Calculations on Ag8AuF48Ta7 [#12] with DFT-r2SCAN yield a volume of 14.4 Å³/atom.

With DFT-HSE06, we obtain for K3S3Sb [#198] a calculated band gap of 3.55 eV.

Calculations on the (110) face of K4Mg3Rb2Se6Si3Te6 [#113] with r2SCAN+rVV10 yield a semilocal ionisation energy of 3.75 eV and a semilocal electron affinity of 1.95 eV.

With DFT-r2SCAN, we obtain for the (110) face of scheelite-type GeO4Th a surface energy of 1.25 J/m2.

With DFT-r2SCAN, we obtain for AsGe [#160] a net magnetic moment of 0.00 μB/atom.

With r2SCAN+rVV10, we obtain for Au2K2Te4Ti [#21] a volume of 31.0 Å³/atom.

Calculations on CdCu2Se8Si3 [#82] with DFT-r2SCAN yield a calculated band gap of 1.35 eV.

With DFT-r2SCAN, we obtain for AsClO2Pb [#19] a formation energy of -1.37 eV/atom.

Calculations on Ag3HfNaTe4 [#215] with DD-r2SCANH with spin-orbit coupling yield a calculated band gap of 2.81 eV.

With r2SCAN+rVV10, we obtain for the (010) face of MoO18Te5 [#7] a semilocal electron affinity of 7.98 eV and a semilocal ionisation energy of 10.07 eV.

With r2SCAN+rVV10, we obtain for CaF6Rb4 [#167] a calculated band gap of 6.72 eV.

Calculations on As4In12Mg5P20Si5Tl2 [#121] with DD-RSH-CAM with spin-orbit coupling yield a calculated excess of the least direct gap over the band gap by DD-RSH-CAM of 0.00 eV.

With DFT-HSE06, we obtain for BaTeI [Immm] a calculated least direct gap of 1.84 eV.

With DFT-r2SCAN, we obtain for AgIn15O56Sn16 [#148] a calculated least direct gap of 0.41 eV.

Calculations on the (114) surface of AgCuZnSnTe4 [I-4] with r2SCAN+rVV10 yield a surface energy of 0.51 J/m2.

Calculations on B2CLa [#166] with DFT-PBEsol yield a volume of 12.6 Å³/atom.

With HSE06 with spin-orbit coupling, we obtain for Br9CaCs3Sn2 [#46] a calculated band gap of 1.48 eV.

Calculations on Ca2CuNi4O15Sr4 [#5] with DFT-r2SCAN (remark: the magnetic order is undecided) yield a net magnetic moment of 0.04 μB/atom.

Calculations on the (331) surface of Sc2CuAu [Fm-3m] with DFT-r2SCAN yield a work function of 3.39 eV.

Calculations on BeP4Si2Zn [#82] with r2SCAN+rVV10 yield a bulk modulus of 99 GPa.

Calculations on Be5CuHf3 [#36] with DFT-r2SCAN yield a net magnetic moment of 0.00 μB/atom.

With DFT-r2SCAN, we obtain for Mg2O12Zr5 [#1] a density of 5.26 g/cm³, an energy above competing phases of 32 meV/atom and a cohesive energy of 7.02 eV/atom.

With DFT-r2SCAN, we obtain for Dy2Ti2O7 [Fd-3m] (remark: 4f moments left out) a net magnetic moment of 0.00 μB/atom.

Calculations on O16V13 [#121] with r2SCAN+U yield a bulk modulus of 178 GPa.

As measured, CoSSb (Pmn21) has a volume of 17.15 Å³/atom (diffraction). With DFT-r2SCAN, we obtain for costibite (CoSSb) a volume of 17.0 Å³/atom.

With DFT-r2SCAN, we obtain for Ba5Cr2O7 [Immm] a volume of 17.9 Å³/atom.

With r2SCANh, we obtain for Sr7Pb2Ta2N6 [C2] a net magnetic moment of 0.00 μB/atom.

Calculations on Cu3HgMg3O8Sb [#166] with DFT-HSE06 yield a calculated band gap with spin-orbit coupling of 2.62 eV.

With DFT-r2SCAN, we obtain for BaO6TlZr2 [#225] a volume of 14.6 Å³/atom.

Calculations on AsSiV [#129] with DFT-r2SCAN yield a density of 5.99 g/cm³, an energy above competing phases of 16 meV/atom, a cohesive energy of 4.52 eV/atom and a states at Fermi level of 0.16 per eV per atom.

Calculations on Ho2Te3 [#12] with r2SCAN+D4 (remark: 4f moments left out) yield a net magnetic moment of 0.00 μB/atom.

With DFT-r2SCAN, we obtain for CsNdSeTe [#160] (remark: 4f moments left out) a net magnetic moment of 0.00 μB/atom.